| Formula | Symmetry | System | Method | Volume [Å³/atom] | experiment |
|---|---|---|---|---|---|
| Ga4AlP2As3 | R3m, no. 160 | +1% (0001) biaxial strain | DFT-LDA | 21.5 | - |
| BaPd5 | P6/mmm, no. 191 | - | CHGNet 0.3.0 (machine-learned potential) | 20.1 | - |
| ordered CdSe0.5Te0.5 | R-3m, no. 166 | - | vdW-DF | 28.1 | - |
| Sr2SnTiO6 | Fm-3m, no. 225 | - | DFT (PBEsol) | 12.6 | - |
| Hf2Zr5CN6 | Cm, no. 8 | - | DFT (PBEsol) | 11.8 | - |
| B1 YBi | - | - | MACE-MPA-0 (machine-learned potential) | 32.0 | - |
| Pb3GeSn2 | Imm2 | - | PET-OMAD-S (machine-learned potential) | 35.8 | - |
| ZnSiBi2 | P3m1, no. 156 | - | DFT (PBEsol) | 31.1 | - |
| Ti2P2As3I3 | Cm, no. 8 | -1.5% uniaxial deformation along [010] | PBE+D3(BJ) | 24.2 | - |
| CuAlO2 | P4mm, no. 99 | - | MACE-MPA-0 (machine-learned potential) | 11.6 | CuAlO2 (R-3m): volume 10.04 Å³/atom (diffraction) |
| NaCuBr2 | R-3m, no. 166 | - | DFT (PBEsol) | 21.8 | - |
| Pt3PdGeSi3 | Pm, no. 6 | - | DFT (PBE) | 15.7 | - |
| MoWS3Se | P3m1 | - | PBE+D3(BJ) | 17.9 | - |
| YScAl2O6 | P-3m1 | +1.2% biaxial strain in the (10-10) plane | CHGNet 0.3.0 (machine-learned potential) | 11.4 | - |
| HfSnSe4 | P-4m2, no. 115 | at p = 1 GPa | DFT (PBE) | 25.3 | - |
| tetragonal HfO2 | - | +1% uniaxial deformation along [001] | PET-OMat-S (machine-learned potential) | 11.3 | unstrained HfO2 (P21/c): volume 11.53 Å³/atom (diffraction) |
| Cs2NaYCl6 | P4/mmm, no. 123 | at p = 8 GPa | PET-OMat-S (machine-learned potential) | 25.7 | Cs2NaYCl6 (Fm-3m) at ambient pressure: volume 30.97 Å³/atom (diffraction) |
| ordered Mg0.5Zn0.5Se | Cm, no. 8 | - | DFT (PBE) | 25.8 | - |
| LiNiAl2 | Fm-3m | at 8 GPa | WC | 11.8 | - |
| ZrTiS2Se2 | P-3m1, no. 164 | - | PBE+D3(BJ) | 21.0 | - |
| CuGa5Se8 | P-42m | -2.4% uniaxial strain along [110] | DFT-LDA | 22.4 | - |
| Pb5Zr3Ti2O15 | R3m, no. 160 | +2.4% (0001) biaxial strain | MACE-MPA-0 (machine-learned potential) | 14.9 | - |
| MgSi2 | R-3m | -0.8% uniaxial strain along [0001] | DFT (PBEsol) | 18.9 | - |
| GeHgTe2 | R-3m, no. 166 | - | DFT (PBEsol) | 26.2 | - |
| LiAu2Sb2 | I4/mmm, no. 139 | - | DFT (PBE) | 25.7 | - |
| GeSi2N4 | Pm, no. 6 | -1.6% uniaxial deformation along [100] | DFT (PBEsol) | 11.0 | - |
| WNiAl3 | I4mm, no. 107 | - | DFT (PBE) | 14.2 | - |
| ordered Sn0.1Si0.4Ge0.5 | Cm, no. 8 | -1% uniaxial deformation along [001] | DFT (PBEsol) | 22.3 | - |
| ordered Sn0.5Si0.5O2 | P21/c, no. 14 | +2% uniaxial deformation along [100] | DFT-LDA | 9.8 | - |
| CoNiSb6 | C2/m, no. 12 | +1% (001) biaxial strain | PET-OMat-S (machine-learned potential) | 24.5 | - |
| Ba2SrTi3O9 | Cmmm | at 12 GPa | rigid-ion Morse (force field) | 11.8 | - |
| CaGa2As2 | R-3m, no. 166 | +2% uniaxial deformation along [11-20] | DFT (PBE) | 24.0 | - |